When Nb2F5 (Im-3m) is calculated with r2SCAN+rVV10//rev-vdW-DF2 (remark: has imaginary modes; open d shells are described poorly without a U; only collinear orders in a small cell were searched), the M_tot per f.u. is 0.33 μ_B and the largest local moment is 0.12 μ_B. We ran rev-vdW-DF2 on MgZn2-type Zn2Ti (remark: only collinear orders in a small cell were searched) and found that its M_tot per f.u. is 1.14 μ_B and its largest local moment is 1.01 μ_B. We ran RPBE//rev-vdW-DF2 on NaCl-type rhodium monohydride (remark: only collinear orders in a small cell were searched) and found that its M_tot per f.u. is 0.34 μ_B and its largest local moment is 0.34 μ_B. We ran optB88-vdW//rev-vdW-DF2 on PdF2 (Pbca) (remark: open d shells are described poorly without a U; only collinear orders in a small cell were searched) and found that its M_tot per f.u. is 0.00 μ_B and its largest local moment is 1.19 μ_B. When titanium difluoride (Fm-3m, no. 225) is calculated with rev-vdW-DF2 (remark: open d shells are described poorly without a U; only collinear orders in a small cell were searched), the M_tot per f.u. is 2 μ_B and the largest local moment is 1.82 μ_B. When VCl4 (P21/c) is calculated with r2SCAN+rVV10//rev-vdW-DF2 (remark: open d shells are described poorly without a U; only collinear orders in a small cell were searched), the M_tot per f.u. is 1 μ_B and the largest local moment is 0.96 μ_B. When rhombohedral vanadium triiodide is calculated with r2SCAN+rVV10//rev-vdW-DF2 (remark: open d shells are described poorly without a U; only collinear orders in a small cell were searched), the M_tot per f.u. is 2 μ_B and the largest local moment is 2.03 μ_B. When hexavanadium tridecaoxide (C2/m, no. 12) is calculated with rev-vdW-DF2 (remark: open d shells are described poorly without a U; only collinear orders in a small cell were searched), the M_tot per f.u. is 3.87 μ_B and the largest local moment is 0.90 μ_B. When CdCl2-type nickel chloride is calculated with optB88-vdW//rev-vdW-DF2 (remark: open d shells are described poorly without a U; only collinear orders in a small cell were searched), the M_tot per f.u. is 0.00 μ_B and the largest local moment is 1.46 μ_B. Experimentally, it has an ordered moment of 2.11 μB (CdCl2 type, for Ni). We ran rev-vdW-DF2 on cubic Laves phase Zn2Zr (remark: only collinear orders in a small cell were searched) and found that its M_tot per f.u. is 0.80 μ_B and its largest local moment is 0.66 μ_B. When cementite-type tricobalt carbide is calculated with rev-vdW-DF2 (remark: only collinear orders in a small cell were searched), the M_tot per f.u. is 2.96 μ_B and the largest local moment is 1.04 μ_B. When spinel cobalt(II,III) oxide is calculated with r2SCAN+rVV10//rev-vdW-DF2 (remark: open d shells are described poorly without a U; only collinear orders in a small cell were searched), the M_tot per f.u. is 0.00 μ_B and the largest local moment is 2.52 μ_B. When Co3O4 (Fd-3m) is measured, the ordered moment is 3.26 μB (for Co²⁺ on the tetrahedral site, at 4.2 K, by neutron diffraction). When W17O47 (P2/m) is calculated with rev-vdW-DF2 (remark: open d shells are described poorly without a U; only collinear orders in a small cell were searched), the M_tot per f.u. is 0.92 μ_B and the largest local moment is 0.24 μ_B. When Magnéli phase Ti6O11 (P-1, no. 2) is calculated with r2SCAN+rVV10//rev-vdW-DF2 (remark: has imaginary modes; open d shells are described poorly without a U; a lower electronic state may exist; only collinear orders in a small cell were searched), the M_tot per f.u. is 2 μ_B and the largest local moment is 0.37 μ_B. We ran rev-vdW-DF2 on nickel oxide (R-3m, no. 166) (remark: open d shells are described poorly without a U; only collinear orders in a small cell were searched) and found that its M_tot per f.u. is 0.00 μ_B and its largest local moment is 1.31 μ_B. When NiO (R-3m) is measured, the ordered moment is 2 μB (rhombohedral, for Ni, neutron diffraction). We ran rev-vdW-DF2 on Sc7Cl12 (R-3, no. 148) (remark: has imaginary modes; open d shells are described poorly without a U; only collinear orders in a small cell were searched) and found that its M_tot per f.u. is 4.74 μ_B and its largest local moment is 0.68 μ_B.